1. Hf2ZrTiO8 (P2/m), +0.5% uniaxial strain along [001]: WC calculated band gap 2.28 eV
2. monoclinic magnesium cadmium zinc oxide Mg₃CdZn₄O₈ (Pm): SevenNet-0 (machine-learned potential) energy of formation -1.86 eV per atom
3. hexagonal titanium iron germanide TiFe₆Ge₆ (P6/mmm): DFT-PBE largest spin moment on one atom 1.980 μB [observed: ordered moment = 1.68 μB (for Fe, 2 K, powder neutron diffraction)]
4. orthorhombic copper indium antimonide Cu₂InSb (Pmma): MACE-MPA-0 (machine-learned potential) (remark: without LO-TO splitting) top optical phonon 213 cm⁻¹
5. trigonal calcium beryllium arsenide CaBe₂As₂ (P3̄m1), +2% uniaxial strain parallel to [0001]: DFT-r2SCAN (remark: without LO-TO splitting) top optical phonon 462 cm⁻¹
6. CdSnO3 (C2/m): DFT-PBEsol calculated smallest direct gap 0.286 eV [observed: CdSnO3 (Pnma): band gap = 3.0 eV (powder)]
7. tungsten molybdenum telluride WMoTe₄, two-dimensional crystal: DFT (LDA) calculated band gap 1.20 eV
8. tetragonal potassium magnesium antimonide KMgSb (P4/nmm), -1% equibiaxial strain in (001): DFT (LDA) (remark: doubtful) lowest optical phonon at the zone centre (negative if imaginary) 76.82 cm⁻¹
9. ZnSiO3 (Ibam): HSE06@PBE calculated band gap 5.45 eV
10. h-BN (P63/mmc), +1.5% uniaxial strain along [1-100]: GW (G₀W₀@LDA) calculated band gap 4.84 eV [observed: unstrained BN (hexagonal, P63/mmc): band gap = 6.4 eV (approximate)]
11. monoclinic zirconium titanium nitride ZrTi₆N₇ (C2/m), -0.8% equibiaxial strain in (001): DFT-PBEsol volume 9.6 Å³ per atom
12. LaAs (P63/mmc), at 1 GPa: MACE-MPA-0 (machine-learned potential) enthalpy relative to the rocksalt structure 103.6 meV/atom
13. hexagonal magnesium copper oxide MgCuO₂ (P6̄m2): DFT-PBE lowest optical phonon at the zone centre (negative if imaginary) 201.1 cm⁻¹
14. rhombohedral magnesium thallium nickel oxide Mg₃TlNiO₆ (R3̄c): PBE+U lattice constant a 8.963 Å, lattice constant c 10.70 Å
15. tetragonal Ge₂SiN₄ (I4̄2d), +2% equibiaxial strain in (001): DFT (LDA) (remark: doubtful) hole mass (harmonic mean over directions) 1.459 m_e
16. face-centered cubic gold: DFT-r2SCAN volume 17.6 Å³ per atom [observed: volume = 16.96 Å³/atom (diffraction)]